First-principles data

PBE0@PBE run on tetragonal γ-LiAlO2, +0.8% biaxial strain in the (001) plane finished: calculated VBM–CBM gap = 7.14 eV
HSE06@PBE run on Al2PAs (space group R3m), +1.5% biaxial strain in the (0001) plane finished: calculated VBM–CBM gap = 2.16 eV
DFT-r2SCAN run on RbAsTe2 (space group P4/mbm), on the lattice of KAsTe2 finished: calculated VBM–CBM gap = 0.00 eV
DFT-PBEsol run on Ti4CN3 (space group C2/m), +0.75% biaxial strain in the (001) plane finished: calculated VBM–CBM gap = 0.00 eV
DFT-HSE06 run on LaCr2BO6 (space group R32) finished: calculated VBM–CBM gap = 3.99 eV
DFT-r2SCAN run on Re3B (space group No. 63), at 3 GPa finished: calculated VBM–CBM gap = 0.00 eV; vs experimental value: Re3B (Cmcm) at ambient pressure: band gap 0 eV (a metal, no gap)
DFT-PBE run on monoclinic WP2, +2.25% shear strain between [010] and [001] finished: calculated VBM–CBM gap = 0.00 eV; vs experimental value: unstrained WP2 (Cmc21): band gap 0 eV (a metal, no gap)
WC run on AuCuBi (space group No. 129) finished: calculated VBM–CBM gap = 0.00 eV
HSE06@PBE run on pyrite-type MgTe2 (space group Pa-3), +1.5% biaxial strain in the (111) plane finished: calculated VBM–CBM gap = 1.74 eV
DFT-PBEsol run on MnZnTe2 (space group P-4m2), +0.75% biaxial strain in the (001) plane finished: calculated VBM–CBM gap = 1.09 eV; vs experimental value: unstrained MnZnTe2 (alloy, F-43m): optical gap 2.0 eV (UV-vis-NIR absorption edge)
DFT-PBEsol run on cubic WO3, -2% biaxial strain in the (001) plane finished: calculated VBM–CBM gap = 0.54 eV; vs experimental value: unstrained WO3 (phase not stated): band gap 2.8 eV (indirect, approximate)
PBE0@PBE run on PbAl2HfO6 (space group No. 155) finished: calculated VBM–CBM gap = 4.45 eV
DFT-PBE run on VSeTe, sheet finished: calculated VBM–CBM gap = 0.19 eV
DFT-PBE run on SbOBr, ultrathin sheet, on the lattice of VOBr finished: calculated VBM–CBM gap = 1.10 eV
r2SCAN+rVV10 run on ZrSi3C4 (space group Pm), at 3 GPa finished: calculated VBM–CBM gap = 0.00 eV
HSE06@PBE run on WO2 (space group No. 194) finished: calculated VBM–CBM gap = 1.85 eV
HSEsol run on ScAlN2 (space group No. 156) finished: calculated VBM–CBM gap = 4.32 eV
GW (G0W0@LDA) run on B3 MgTe finished: calculated VBM–CBM gap = 3.38 eV; vs experimental value: band gap 3.5 eV (quoted in the Experimental column of Table 1)
DFT-PBEsol run on InGaNAs (space group No. 160), -1.5% uniaxial strain along [11-20] finished: calculated VBM–CBM gap = 0.00 eV
DFT-PBE run on SnGePb6 (space group No. 38) finished: calculated VBM–CBM gap = 0.00 eV
r2SCANh run on W2MoSi6 (space group No. 21), +2.4% biaxial strain in the (100) plane, other dimensions held finished: calculated VBM–CBM gap = 0.46 eV
DFT-PBE run on Mg2Cd3Zn3O8 (space group No. 156), -2.4% uniaxial strain along [0001] finished: calculated VBM–CBM gap = 0.38 eV
PBE+D3 run on Ga3PAs2 (space group Cm) finished: calculated VBM–CBM gap = 0.62 eV
r2SCAN+rVV10 run on Mg2AsBr (space group No. 160) finished: calculated VBM–CBM gap = 0.50 eV
DFT-PBEsol run on ZrMoO4 (space group P21), +3% uniaxial strain along [001] finished: calculated VBM–CBM gap = 0.00 eV
PBE0@PBE run on KLaHf2O6 (space group No. 123) finished: calculated VBM–CBM gap = 5.95 eV
PBE0@PBE run on AlNbO4 (space group No. 115), at 5 GPa finished: calculated VBM–CBM gap = 4.97 eV
PBE+D3(BJ) run on PtSSe (space group No. 12), +4.5% biaxial strain in the (010) plane, other dimensions held finished: calculated VBM–CBM gap = 0.00 eV
DFT-HSE06 run on InGaAs2 (space group P3m1) finished: calculated VBM–CBM gap = 0.43 eV; vs experimental value: Ga0.5In0.5As (alloy, F-43m): band gap 0.75 eV
DFT-PBEsol run on SnGe (space group No. 119), at 6 GPa finished: calculated VBM–CBM gap = 0.00 eV
PBE0 run on ZnV2P4O14 (space group P-1) finished: calculated VBM–CBM gap = 3.88 eV
DFT-PBE run on face-centered cubic Pd, +1% uniaxial strain along [111], other dimensions held finished: calculated VBM–CBM gap = 0.00 eV; vs experimental value: unstrained Pd (Fm-3m): band gap 0 eV (a metal, no gap)